| crystal | space group | system | measured | functional | remark | result |
|---|---|---|---|---|---|---|
| intermetallic MnNi3 | P63/mmc | - | MnNi3 (Cu3Au type, Pm-3m): saturation moment per atom = 1.1 μB (0 K, ordered state) | rev-vdW-DF2 | - | net magnetic moment 1.22 μB per atom |
| W2Mo3S2Se8 | Cm | - | - | HSE06+D3(BJ) | doubtful: it includes the strain energy of another functional's geometry | formation energy -0.75 eV per atom |
| Bi2Sb2Se3Te3 | P2/m | sheet, 1 layer | - | rVV10 | - | electron affinity 5.08 eV |
| Ti4CrAlN2 (titanium chromium aluminum nitride) | P-6m2 | (11-20) face, 7.3 Å slab | - | PBEsol | - | net magnetic moment 0.00 μB per atom |
| MoLuO4Cl | P-1 | (001) face, 13.0 Å slab | - | r²SCAN | - | ionization potential 8.30 eV |
| delafossite AgAlO2 | R-3m | - | AgAlO2 (P63/mmc): volume = 11.09 Å³/atom (diffraction) | PBEsol | - | volume 11.0 Å³ per atom |
| Sr2Ga2Ge (strontium gallium germanide) | C2/m | (010) face, 4.2 Å slab | - | PBEsol | - | surface energy 0.76 J/m² |
| Ba4N2HBr | R-3m | - | - | PET-OMAD-S (machine-learned potential) | - | elastic constant C44 20.53 GPa; Poisson's ratio (Hill average) 0.271; longitudinal speed of sound in a polycrystal 3.315 km/s; transverse speed of sound in a polycrystal 1.858 km/s; elastic Debye temperature 208.5 K |
| Zr10FeSb5 (zirconium iron antimonide) | C2 | substitutional Hf on the Zr site (6-fold site), on 1 of 20 sublattice sites | - | PBEsol | - | density of states within about 0.4 eV of the Fermi level 0.847 states/eV per atom; spin polarisation near the Fermi level 0.15 %; net spin moment of the cell 2.944 μB; largest spin moment on one atom 1.649 μB |
| Sr2Sb2O2Se3 | C2/m | - | - | r²SCAN | - | hole mass (harmonic mean over directions) 0.359 m_e; median energy of the optical transitions 3.028 eV |
| GaSc3Y4C4O4 | Pm | - | - | HSE06 | - | calculated band gap 1.30 eV |
| intermetallic Ba2ZnSn | Fm-3m | (110) face, 11.6 Å slab | - | HSE06 | doubtful: the gap is so narrow that the bands may be crossed or inverted | calculated smallest direct gap 0.372 eV |
| LiNbIrAl | F-43m | neutral Li-on-Ir antisite, 32-atom cell, from the pure elements | - | PBEsol | - | formation energy 4.83 eV |
| intermetallic FrNa2Bi | Pmmn | - | - | PBEsol | without LO-TO splitting | highest zone-center phonon frequency 177 cm⁻¹ |
| Cd2HgO3 (cadmium mercury oxide) | Imm2 | (010) face, 16.2 Å slab | - | HLE17 | - | calculated band gap 0.73 eV |
| Ta5NbMo6 | Immm | (001) surface, 13.5 Å film | - | HSE12s | - | work function 4.71 eV |